In3Au2Co2Sb3 (space group P3m1) was studied in GGA-PBEsol (remark: without LO-TO splitting), where its highest phonon wavenumber at q = 0 (without LO–TO splitting) equals 221 cm-1.

monoclinic Mg₂GeO₄ (space group C2/m) was studied in MACE-MPA-0+D3(BJ) (machine-learned potential) (remark: without LO-TO splitting), where its highest phonon wavenumber at q = 0 (without LO–TO splitting) equals 706 cm-1. As measured, Mg2GeO4 (Fd-3m) has a highest zone-centre phonon of 777 cm⁻¹ (powder, Raman).

tetragonal V₄Pt₅Pd (space group P4/mmm) was studied in PET-MAD-S 1.6 (machine-learned potential) (remark: without LO-TO splitting), where its highest phonon wavenumber at q = 0 (without LO–TO splitting) equals 315 cm-1.

trigonal Pb₂Zn₂Se₃Te (space group P3m1) was studied in GGA-PBEsol (remark: without LO-TO splitting), where its highest phonon wavenumber at q = 0 (without LO–TO splitting) equals 215 cm-1.

Within SevenNet-0 (machine-learned potential), Zr5Ni2Ag (space group P-4m2) (remark: without LO-TO splitting) is found to have a highest phonon wavenumber at q = 0 (without LO–TO splitting) of 245 cm-1.

Within HSE, orthorhombic LuZr₄In (space group Cmmm) (remark: without LO-TO splitting) is found to have a highest phonon wavenumber at q = 0 (without LO–TO splitting) of 206 cm-1.

Within GGA-PBEsol, trigonal RbMgIrCl₆ (space group P312) (remark: without LO-TO splitting) is found to have a highest phonon wavenumber at q = 0 (without LO–TO splitting) of 330 cm-1.

monoclinic ZnInGeAs₃ (space group Cm) was studied in MACE-MPA-0 (machine-learned potential) (remark: without LO-TO splitting), where its highest phonon wavenumber at q = 0 (without LO–TO splitting) equals 243 cm-1.

Within PET-OMAD-S (machine-learned potential), orthorhombic Si₂GeSn (space group Pmm2) ((001)-plane biaxial strain: +4.5%) (remark: without LO-TO splitting) is found to have a highest phonon wavenumber at q = 0 (without LO–TO splitting) of 413 cm-1.

Within GGA-PBEsol, rhombohedral Tl₃AsSe₃ (space group R3m) (uniaxial strain ∥ [1-100]: +2.25%) (remark: without LO-TO splitting) is found to have a highest phonon wavenumber at q = 0 (without LO–TO splitting) of 233 cm-1.

cubic Fe₂MnNi (space group Fm-3m) was studied in SevenNet-l3i5 (machine-learned potential) (remark: without LO-TO splitting), where its highest phonon wavenumber at q = 0 (without LO–TO splitting) equals 278 cm-1.

W3Se4 (space group P63/m) was studied in GFN1-xTB (tight binding) (remark: doubtful: it relaxed to a cell whose proportions differ from the given one's by over 8%; without LO-TO splitting), where its highest phonon wavenumber at q = 0 (without LO–TO splitting) equals 260 cm-1.

hexagonal Rb₂NaP (space group P6₃/mmc) was studied in GGA-PBEsol (remark: without LO-TO splitting), where its highest phonon wavenumber at q = 0 (without LO–TO splitting) equals 169 cm-1.

Within GGA-PBEsol, rhombohedral IrCuNi₂Al₄ (space group R-3m) (remark: without LO-TO splitting) is found to have a highest phonon wavenumber at q = 0 (without LO–TO splitting) of 346 cm-1.

rhombohedral CsNa₂Bi (space group R-3m) was studied in GGA-PBEsol (remark: without LO-TO splitting), where its highest phonon wavenumber at q = 0 (without LO–TO splitting) equals 164 cm-1.

monoclinic CsScSe₂ (space group C2/c) was studied in SevenNet-l3i5+D3(BJ) (machine-learned potential) (remark: without LO-TO splitting), where its highest phonon wavenumber at q = 0 (without LO–TO splitting) equals 335 cm-1.

Within PET-OMAD-S (machine-learned potential), cubic Mo₃Rh (space group Pm-3n) (remark: without LO-TO splitting) is found to have a highest phonon wavenumber at q = 0 (without LO–TO splitting) of 254 cm-1.

Mn2PtIn3 (space group P4/mmm) was studied in MACE-MPA-0 (machine-learned potential) (remark: without LO-TO splitting), where its highest phonon wavenumber at q = 0 (without LO–TO splitting) equals 164 cm-1.

orthorhombic KTlCdSnTe₄ (space group I222) was studied in GGA-PBEsol (remark: without LO-TO splitting), where its highest phonon wavenumber at q = 0 (without LO–TO splitting) equals 185 cm-1.

Within r²SCAN, hexagonal LuFeSi (space group P-62m) (remark: doubtful; without LO-TO splitting) is found to have a highest phonon wavenumber at q = 0 (without LO–TO splitting) of 360 cm-1.

BaPbBi2 (space group Cmcm) was studied in PET-MAD-S 1.6 (machine-learned potential) (remark: without LO-TO splitting), where its highest phonon wavenumber at q = 0 (without LO–TO splitting) equals 95 cm-1.

Within SevenNet-l3i5 (machine-learned potential), hexagonal TmCuGe (space group P6₃mc) (remark: without LO-TO splitting) is found to have a highest phonon wavenumber at q = 0 (without LO–TO splitting) of 196 cm-1.

tetragonal Nb₃As₂ (space group P4/m) was studied in SevenNet-l3i5 (machine-learned potential) (remark: without LO-TO splitting), where its highest phonon wavenumber at q = 0 (without LO–TO splitting) equals 280 cm-1.

hexagonal NaCaLuH₆ (space group P-6) was studied in PET-OMat-S+D3(BJ) (machine-learned potential) (remark: without LO-TO splitting), where its highest phonon wavenumber at q = 0 (without LO–TO splitting) equals 1259 cm-1.